First-principles data

Formula  Space group  System  Theory  Remark  Result  measured
β-In2Se3  R-3m  -  PBE+D3  -  minimum optical phonon frequency ω$_{min}$ at the Γ point (imaginary modes negative) -66.43 cm⁻¹  -
Cu$_2$InGaO$_4$  P$\bar{3}$m1, no. 164  -  r2SCAN+D3(BJ)  -  minimum optical phonon frequency ω$_{min}$ at the Γ point (imaginary modes negative) 43.08 cm⁻¹  -
MgPb$_3$S$_2$Se$_2$  Cm, no. 8  -  PET-OMAD-S (machine-learned potential)  -  minimum optical phonon frequency ω$_{min}$ at the Γ point (imaginary modes negative) 44.46 cm⁻¹  -
α-cristobalite germanium oxide  P4$_1$2$_1$2, no. 92  -  DFT (PBEsol)  -  minimum optical phonon frequency ω$_{min}$ at the Γ point (imaginary modes negative) 71.32 cm⁻¹; average high-frequency dielectric constant 2.960; directionally averaged long-wavelength refractive index 1.720; n$_e$ − n$_o$ -0.008  GeO2 (P42/mnm): electronic permittivity = 4.4 (along c); GeO2 (amorphous): refractive index = 1.607 (at 589 nm); GeO2 (hexagonal, P3121): size of the birefringence = 0.04
aluminium arsenate  I$\bar{4}$, no. 82  -  MACE-MPA-0 (machine-learned potential)  -  minimum optical phonon frequency ω$_{min}$ at the Γ point (imaginary modes negative) 122.3 cm⁻¹  -
AlScO3  Pm-3m  -  DFT (PBEsol)  -  minimum optical phonon frequency ω$_{min}$ at the Γ point (imaginary modes negative) -264.7 cm⁻¹  -
FePt2Au  P4/mmm  -  EAM (force field)  not the ground state  minimum optical phonon frequency ω$_{min}$ at the Γ point (imaginary modes negative) 94.61 cm⁻¹  -
GeSi$_3$  P$\bar{6}$m2, no. 187  (11$\bar{2}$0)-plane biaxial strain: +1.5%, cell clamped out of plane  PET-OMAD-S (machine-learned potential)  -  minimum optical phonon frequency ω$_{min}$ at the Γ point (imaginary modes negative) 64.10 cm⁻¹  -
TiW  Cmmm, no. 65  (010)-plane biaxial strain: +3%, cell clamped out of plane  EAM (force field)  -  minimum optical phonon frequency ω$_{min}$ at the Γ point (imaginary modes negative) 88.84 cm⁻¹  -
rock-salt BaTe  Fm-3m  -3% uniaxial strain along [111]  DFT (PBEsol)  -  minimum optical phonon frequency ω$_{min}$ at the Γ point (imaginary modes negative) 94.71 cm⁻¹; average high-frequency dielectric constant 6.415; directionally averaged long-wavelength refractive index 2.533  unstrained BaTe (cubic, Fm-3m): refractive index = 2.44 (at 589 nm, 298 K); unstrained BaTe (rock-salt, Fm-3m): electronic permittivity = 5.66
Al4TeSe2S  P3m1  -  SevenNet-l3i5+D3(BJ) (machine-learned potential)  -  minimum optical phonon frequency ω$_{min}$ at the Γ point (imaginary modes negative) 17.27 cm⁻¹  -
Y$_2$AsPSe$_8$  I$\bar{4}$m2, no. 119  -  SevenNet-l3i5 (machine-learned potential)  -  minimum optical phonon frequency ω$_{min}$ at the Γ point (imaginary modes negative) -30.79 cm⁻¹  -
CdTiCl6  -  sheet, +2.4% biaxial strain in its plane  PET-OMat-S (machine-learned potential)  -  minimum optical phonon frequency ω$_{min}$ at the Γ point (imaginary modes negative) 36.82 cm⁻¹  -
MgZnO2  C2/m  +2% uniaxial strain along [010]  DFT (PBEsol)  -  minimum optical phonon frequency ω$_{min}$ at the Γ point (imaginary modes negative) 119.8 cm⁻¹; average high-frequency dielectric constant 4.295; directionally averaged long-wavelength refractive index 2.072  -
Sc$_2$H$_3$Br$_3$  R32, no. 155  -  PBE+D3(BJ)  -  minimum optical phonon frequency ω$_{min}$ at the Γ point (imaginary modes negative) 101.5 cm⁻¹; average high-frequency dielectric constant 6.432; directionally averaged long-wavelength refractive index 2.536; n$_e$ − n$_o$ -0.016  -
wurtzite gallium(III) nitride  P6$_3$mc, no. 186  ε$_{biax}$ = -0.75% in the (0001) plane  r2SCAN+D3(BJ)-ATM  -  minimum optical phonon frequency ω$_{min}$ at the Γ point (imaginary modes negative) 141.3 cm⁻¹; average high-frequency dielectric constant 5.357; directionally averaged long-wavelength refractive index 2.314  unstrained GaN (hexagonal, P63mc): refractive index = 2.33 (at 1240 nm, at 1 eV); unstrained GaN (wurtzite, P63mc): electronic permittivity = 5.35 (high-frequency)
Ir$_3$Pb  Pm$\bar{3}$m, no. 221  -  rev-vdW-DF2  -  minimum optical phonon frequency ω$_{min}$ at the Γ point (imaginary modes negative) 46.88 cm⁻¹  -
ReO3-type tungstic oxide  -  ε$_{biax}$ = -1% in the (110) plane  DFT (PBEsol)  -  minimum optical phonon frequency ω$_{min}$ at the Γ point (imaginary modes negative) -269.7 cm⁻¹  -
Ba2Ti2N3F3  Cm  -  PET-MAD-S 1.6 (machine-learned potential)  -  minimum optical phonon frequency ω$_{min}$ at the Γ point (imaginary modes negative) 91.59 cm⁻¹  -
W$_2$S$_3$Se  P3m1, no. 156  -  PBE+D3(BJ)  -  minimum optical phonon frequency ω$_{min}$ at the Γ point (imaginary modes negative) 20.00 cm⁻¹  -
Hg2TeS  P-4m2  -  PET-OMat-S (machine-learned potential)  -  minimum optical phonon frequency ω$_{min}$ at the Γ point (imaginary modes negative) 18.66 cm⁻¹  -
MnFe2Co2Ni7  Amm2  -  MEAM (force field)  -  minimum optical phonon frequency ω$_{min}$ at the Γ point (imaginary modes negative) 113.0 cm⁻¹  -
Hf$_2$GeSiS$_2$  P$\bar{4}$m2, no. 115  -  PET-OMat-S (machine-learned potential)  -  minimum optical phonon frequency ω$_{min}$ at the Γ point (imaginary modes negative) 94.41 cm⁻¹  -
Ba2SnTiO6  Fm-3m  +2% biaxial strain in the (001) plane, other dimensions held  DFT (PBE)  -  minimum optical phonon frequency ω$_{min}$ at the Γ point (imaginary modes negative) 102.6 cm⁻¹; average high-frequency dielectric constant 5.450; directionally averaged long-wavelength refractive index 2.334; n$_e$ − n$_o$ 0.000  -
B2 CuPd  -  ε$_{biax}$ = -1% in the (001) plane  DFT (PBEsol)  -  minimum optical phonon frequency ω$_{min}$ at the Γ point (imaginary modes negative) 222.0 cm⁻¹  -
Zn$_3$SSe$_2$  I$\bar{4}$m2, no. 119  uniaxially strained by -1% along [001]  DFT (PBEsol)  -  minimum optical phonon frequency ω$_{min}$ at the Γ point (imaginary modes negative) 60.37 cm⁻¹  -
LiAsSe$_2$  C2/m, no. 12  relaxed from C2/m  PBE+D3  -  minimum optical phonon frequency ω$_{min}$ at the Γ point (imaginary modes negative) 74.05 cm⁻¹  -
NaYAsBr  P4/mmm, no. 123  ε$_{biax}$ = -2% in the (001) plane  CHGNet 0.3.0 (machine-learned potential)  -  minimum optical phonon frequency ω$_{min}$ at the Γ point (imaginary modes negative) 40.07 cm⁻¹  -
half-Heusler ScNiSb  F$\bar{4}$3m, no. 216  -  DFT (PBE)  -  minimum optical phonon frequency ω$_{min}$ at the Γ point (imaginary modes negative) 193.9 cm⁻¹  -
ilmenite-type lithium tantalate  -  -  DFT-LDA  -  minimum optical phonon frequency ω$_{min}$ at the Γ point (imaginary modes negative) 120.8 cm⁻¹  -
α-GeTe  R3m  -1.6% biaxial strain in the (0001) plane  DFT (PBEsol)  -  minimum optical phonon frequency ω$_{min}$ at the Γ point (imaginary modes negative) 95.48 cm⁻¹  -
GeGa$_2$Te$_4$  R$\bar{3}$m, no. 166  -  DFT-LDA  -  minimum optical phonon frequency ω$_{min}$ at the Γ point (imaginary modes negative) -38.74 cm⁻¹  -